With DD-r²SCANH, we obtain for LiCl [P63mc] a theoretical band gap of 9.61 eV. As measured, LiCl (Fm-3m) has a band gap of 9.4 eV.
With HSE06, we obtain for LaAlN<sub>2</sub> [Pbca] a theoretical band gap of 3.06 eV.
With r²SCANh, we obtain for chalcopyrite CaGeN<sub>2</sub> a theoretical band gap of 4.09 eV.
Calculations on Ti<sub>3</sub>Co<sub>2</sub>Cu<sub>2</sub>Sb<sub>4</sub> [P-4m2] with HSE06 yield a theoretical band gap of 0.53 eV.
Calculations on Tl<sub>2</sub>MgF<sub>4</sub> [I4/mmm] with HSE06 yield a theoretical band gap of 4.74 eV.
Calculations on Cs<sub>2</sub>Na<sub>2</sub>Hf<sub>4</sub>Ge<sub>3</sub>O<sub>16</sub> [Cmm2] with r²SCANh yield a theoretical band gap of 4.95 eV.
With HSE06, we obtain for Ac<sub>3</sub>RhO<sub>7</sub> [Cmcm] a theoretical band gap of 1.13 eV.
Calculations on Ba<sub>4</sub>PtSb<sub>2</sub> [I-42d] with HSE06 yield a theoretical band gap of 0.82 eV.
With HSE06, we obtain for Ca<sub>3</sub>GeN<sub>3</sub> [R-3] a theoretical band gap of 1.25 eV.
Calculations on MgZnIn<sub>4</sub>Ge<sub>2</sub>N<sub>8</sub> [P-4] with r²SCANh yield a theoretical band gap of 1.62 eV.
Calculations on indium monosulfide [Pnma] with r²SCAN+rVV10 yield a theoretical band gap of 1.92 eV. In experiments on InS (Pnnm), the band gap is 1.9 eV (single crystal, 300 K, optical measurements).
With HSE06+D3, we obtain for HgZnTe<sub>2</sub> [I-42d] a theoretical band gap of 1.17 eV.
With r2SCAN, we obtain for Ir<sub>2</sub>MnSi [I4/mmm] a theoretical band gap of 0.00 eV.
With G0W0 with spin-orbit coupling, we obtain for niobium oxytriiodide [Cm] a theoretical band gap of 2.45 eV.
With HSE06, we obtain for Na<sub>6</sub>ZnO<sub>4</sub> [P6<sub>3</sub>mc] a theoretical band gap of 3.18 eV.
With HSE06+D3, we obtain for InGaSeS [P6<sub>3</sub>mc] a theoretical band gap of 1.73 eV.
Calculations on CrSiS<sub>3</sub> [P-31m] with HSE06 yield a theoretical band gap of 2.27 eV.
With r2SCAN, we obtain for Ti<sub>5</sub>Be<sub>2</sub>B<sub>8</sub> [Amm2] a theoretical band gap of 0.00 eV.
Calculations on TlPaO3 [Pm-3m] with HSE06 yield a theoretical band gap of 4.15 eV.
With HSE06, we obtain for MgZn<sub>2</sub>As<sub>2</sub> [P-3m1] a theoretical band gap of 0.69 eV.
Calculations on aluminum nitride [Pbam] with HSE06 yield a theoretical band gap of 5.46 eV. Experimentally, AlN (phase not stated) has a band gap of 6.28 eV (5 K, direct, optical absorption).
With HSE06+D3, we obtain for chalcopyrite cadmium tin arsenide a theoretical band gap of 0.43 eV. Measurements on it find a band gap of 0.26 eV.
Calculations on CaSi(BO<sub>3</sub>)<sub>2</sub> [R-3] with r2SCAN yield a theoretical band gap of 6.77 eV.
Calculations on K<sub>2</sub>Ge<sub>2</sub>O<sub>3</sub> [I2<sub>1</sub>3] with r²SCAN+rVV10 yield a theoretical band gap of 1.88 eV.